Calculated properties

rhombohedral Sr₂CoCu (R3m, No. 160) by optB88-vdW => net spin moment 0.1 μB per atom
rhombohedral ordered Sr₀.₅Ca₀.₅F (R3̄m, No. 166) by HSE06 hybrid DFT => elastic stiffness c33 75.70 GPa, elastic stiffness c44 23.69 GPa, Voigt-Reuss-Hill Poisson ratio ν_VRH 0.287, polycrystalline P-wave velocity 4.948 km s⁻¹, aggregate shear-wave velocity V_S 2.706 km s⁻¹, θ_D from the mean sound velocity 314.4 K
tetragonal Ag₂GaAlS₄ (I4̄, No. 82) by PBEsol0 => theoretical smallest valence-to-conduction band gap at the same k-point 3.286 eV
CaIrAs (P-6m2) by DFT (PBEsol) => bulk modulus B 94 GPa
rhombohedral BaCrF₆ (R3̄m, No. 166), biaxially strained by +1% in the (0001) plane, cell otherwise fixed by r2SCAN meta-GGA (remark: without LO-TO splitting) => top zone-centre optical mode 611 cm-1
rhombohedral Cd₂Mg₂SeTe₃ (R3m, No. 160) by PET-OMat-S (machine-learned potential) => V/N 34 Å3/atom
trigonal Sc₂H₂IBr₃ (P3m1, No. 156) by rVV10 => V/N 21 Å3/atom
HfPtGe (P63mc) by r2SCAN meta-GGA => volumetric mass density 13.96 g/cc, nearest-neighbor distance averaged over all atoms 2.617 Å, cell length a 4.278 Å, c-axis lattice parameter 6.699 Å, shortest distance between platinum and a neighbouring atom 2.570 Å
tetragonal CuScS₂ (I4̄2d, No. 122) by HSE06 hybrid DFT => theoretical VBM–CBM gap 2.2 eV; vs lab value: CuScS2 (P3m1): band gap 2.05 eV (powder, diffuse reflection spectroscopy)
α-V2O5 (Pmmn), +0.75% shear strain between [010] and [100] by DFT (PBEsol) => strain energy 0.094 meV/atom, τ 0.317 GPa
orthorhombic Au₃Ag (Pmm2, No. 25), at 4.5 GPa by EAM (force field) => lowest zone-center optical phonon frequency (negative if imaginary) 56.76 cm-1
orthorhombic YSeI (Pmmn, No. 59), -1% (001) biaxial strain by MACE-MPA-0+D3(BJ) (machine-learned potential) => strain energy 1.544 meV/atom, ⟨σ_∥⟩ (tension positive) -0.719 GPa
L21 TaNi₂Al by DFT (PBEsol) => volumetric mass density 10.42 g/cc, nearest-neighbor distance averaged over all atoms 2.563 Å, cell length a 5.920 Å, mean distance between the aluminum site and the 8 closest atoms 2.563 Å; vs lab value: a = 5.96 Å
monoclinic KInS (P2₁/m, No. 11), +3% (001) biaxial strain by HISS+SOC => theoretical VBM–CBM gap 1.5 eV
cubic Sr₃PbO₄ (Pm3̄m, No. 221) by TASK => theoretical VBM–CBM gap 2.6 eV
rhombohedral YNiAuZn (R3m, No. 160) by r2SCAN meta-GGA => lowest zone-center optical phonon frequency (negative if imaginary) 91.28 cm-1